Simulation summary

NaRbBi2S4 (C2) by DFT-HSE06 → lowest optical phonon frequency at Γ (imaginary shown as negative) 20.99 cm^-1
ZrTiPt2Si2 (P-4m2), (001) plane strained biaxially by -4.5%, remaining dimensions unchanged by sX-LDA → computed direct gap Eg,dir 1.296 eV, strain energy per atom 102.4 meV atom⁻¹, mean biaxial stress (tension positive) -22.79 GPa
KYSe2 (R3m) by WC (remark: doubtful: it includes the strain energy of another functional's geometry) → formation enthalpy -1.8 eV per atom
NaRhF6 (R-3) by WC → near-Fermi-level density of states (DOS, window half-width ≈ 0.2 eV) 0.881 states/eV per atom, spin polarisation in the vicinity of the Fermi level -99.99 %, largest single-site spin moment (m_max) 1.120 Bohr magnetons
Y5InN6 (P2/m), +0.8% (010) biaxial strain by PET-OMat-S (machine-learned potential) → strain energy per atom 1.719 meV atom⁻¹, mean biaxial stress (tension positive) 2.440 GPa
diamond-cubic germanium (Fd-3m) by GFN1-xTB (tight binding) → average volume per atom 24 Å³ per atom [measured: volume = 22.63 Å³/atom (298 K, diffraction)]
ScTi (P-3m1), 2 + 2 superlattice by DFT-r2SCAN (remark: doubtful) → intraband plasma frequency ωp (isotropic average) 3.045 eV, ħω_p,ab 3.169 eV, c-axis Drude plasma frequency 2.780 eV, directionally averaged resistivity–mean free path product 15.53 10⁻¹⁶ Ω m², (ρλ)_ab 14.74 10⁻¹⁶ Ω m², ρλ along the c-axis 17.39 10⁻¹⁶ Ω m²
half-Heusler yttrium platinum antimonide by DFT-PBEsol → lowest optical phonon frequency at Γ (imaginary shown as negative) 132.3 cm^-1, κl,avg (300 K) 5.310 W/(m K), κl,avg (300 K, no isotope scattering) 5.332 W/(m K)
WV2C2 (R-3m) by SG4 → average volume per atom 11 Å³ per atom
AlNbO4 (aluminum niobate) (I-4m2) by SCAN+rVV10 → average volume per atom 11 Å³ per atom
HfPt2 (I4/mmm) by MS-B86bl → near-Fermi-level density of states (DOS, window half-width ≈ 0.2 eV) 0.593 states/eV per atom, average vF 4.132 10⁵ m/s
HfPb2O6 (P-31m) by MACE-MPA-0+D3(BJ) (machine-learned potential) → formation enthalpy -1.9 eV per atom
Ru2Ga2Ge (P-3m1) by r²SCAN+D3(BJ)-ATM → average volume per atom 15 Å³ per atom
BeCdSe2 (Cm), under 1 GPa by WC → computed energy gap 1.4 eV
V2TaIr (P42/mmc) by PET-MAD-S 1.6 (machine-learned potential) → formation enthalpy -0.5 eV per atom
YSH (P6_3/mmc), lattice fixed to that of YSeH by optPBE-vdW → computed direct gap Eg,dir 2.342 eV